Within SevenNet-l3i5 (machine-learned potential), diiron silicide (P-3m1) (-0.5% biaxial strain in the (0001) plane) is found to have a V/N of 10.7 Å³ per atom. Within r2SCAN, Sr2SiGeN4 (I-4) is found to have a V/N of 13.7 Å³ per atom. In experiments on unstrained ZrTe (P-6m2), the volume is 23.68 Å³/atom (diffraction). WC-type zirconium monotelluride (-0.75% uniaxial strain along [11-20]) was studied in r2SCAN, where its V/N equals 24.2 Å³ per atom. PtHf2S5Se (P3m1) was studied in rVV10, where its V/N equals 22.0 Å³ per atom. Within PBEsol, VK2Br3F (Immm) (remark: not the ground state) is found to have a V/N of 25.7 Å³ per atom. AlTaCd2B8 (P6/mmm) was studied in MS0, where its V/N equals 10.4 Å³ per atom. Zr2CN (Pmma) was studied in LDA, where its V/N equals 12.0 Å³ per atom. Within HSE06, rubidium dibromoiodide (P63/mmc) is found to have a V/N of 55.7 Å³ per atom. As measured, PtHf (Pm-3m) has a volume of 16.85 Å³/atom (diffraction). PtHf (P21/m) was studied in HSE12s, where its V/N equals 18.6 Å³ per atom. Ca3AlGa2Si2NbO14 (C2) (+0.5% uniaxial strain along [100]) was studied in PET-MAD-S 1.6 (machine-learned potential), where its V/N equals 12.2 Å³ per atom. Within LDA, AlBN2 (P-4m2) is found to have a V/N of 7.8 Å³ per atom. Within PBEsol, Sn3CaSrO8 (Cm) is found to have a V/N of 14.3 Å³ per atom. Ga2In (I4/mmm) was studied in r2SCAN+SOC, where its V/N equals 20.7 Å³ per atom. CaMg2Pt2 (I4/mmm) was studied in HSE06, where its V/N equals 20.7 Å³ per atom. MgB2GeN4 (I-42m) (+1.2% uniaxial strain along [100]) was studied in PBEsol, where its V/N equals 8.5 Å³ per atom. Sc2Cu2STe3 (C2) was studied in r2SCANh+SOC, where its V/N equals 23.4 Å³ per atom.